crystal  space group  case  functional  remark  ionization potential [eV]  measured
NaIBr3  P-1, No. 2  (100) surface plane, t_film = 11.1 Å  hybrid DFT (HSE06)  -  7.04  -
GaAlS3  Pnma  (010) surface, 5.3 Å film  DFT-PBEsol  -  6.38  -
CdGa2GeO6  C2/c  (001) surface, 7.9 Å film  hybrid DFT (HSE06)  -  7.63  -
Ba4TeI4  C2/m  (110) surface, 9.2 Å film  DFT (r2SCAN)  -  2.62  -
Mn2Ag2AlS6  C2/m, No. 12  (010) surface plane, t_film = 10.1 Å  HSEsol  -  5.89  -
Na2CdGeO4  I-4, No. 82  (100) surface plane, t_film = 7.7 Å  DFT (r2SCAN)  -  6.36  -
Pb2HgS3  C2/m, No. 12  (100) surface plane, t_film = 6.0 Å  SCAN+rVV10  -  4.65  -
Cs2AsF5  I4mm, No. 107  (100) surface plane, t_film = 6.6 Å  DFT-PBEsol  -  6.25  -
ordered Cs0.5Rb0.5CdP  P-3m1, No. 164  (11-20) surface plane, t_film = 8.8 Å  HISS  -  3.94  -
Ga2SiSe  I-42d, No. 122  (110) surface plane, t_film = 8.0 Å  HISS  -  5.62  -
Li2TaO3  C2/m, No. 12  (010) surface plane, t_film = 8.8 Å  WC  -  3.92  -
CaZnP  C2/m, No. 12  (001) surface plane, t_film = 6.3 Å  r2SCAN-L  -  3.08  -
ordered Hf0.5Ti0.5SSe  -  2D sheet  hybrid DFT (HSE06)  -  6.06  -
calcium metastannate (CaSnO3)  R-3, No. 148  (11-20) surface plane, t_film = 11.0 Å  hybrid DFT (HSE06)  -  7.28  CaSnO3 (Pnma): ionisation energy = 8.207 eV (film, 17 nm, in situ UPS)
Si5C3  P3m1, No. 156  (11-20) surface plane, t_film = 6.3 Å  MS-PBEl  -  4.64  -
LaBiO3  R-3, No. 148  (10-11) surface plane, t_film = 10.2 Å  MS0  -  5.71  -
manganese gallium oxide (MnGa2O4)  C2/m, No. 12  (010) surface plane, t_film = 6.0 Å  hybrid DFT (HSE06)  not the ground state  5.81  -
AgCd2AlO4  I-42m, No. 121  (100) surface plane, t_film = 10.1 Å  HSE12s  doubtful: this k-mesh is coarse for a metal  7.66  -
AgHgSI  P2_12_12_1, No. 19  (010) surface plane, t_film = 3.8 Å  hybrid DFT (HSE06)  -  6.37  -
ordered Cd0.75Zn0.25Te  Pmc2_1, No. 26  (110) surface plane, t_film = 8.6 Å  DFT (r2SCAN)  -  5.54  -
ordered In0.8Ga0.2P0.2As0.8  Cm, No. 8  (010) surface plane, t_film = 8.4 Å  r2SCAN+rVV10  -  5.22  -
Cs4ZnAs2  R-3m, No. 166  (11-20) surface plane, t_film = 12.3 Å  DFT (r2SCAN)  -  2.26  -
CsKPdH2  I4mm, No. 107  (110) surface plane, t_film = 6.0 Å  hybrid DFT (HSE06)  -  3.18  -
Al3PAs2  C2, No. 5  (100) surface plane, t_film = 11.9 Å  DFT-PBEsol  -  5.46  -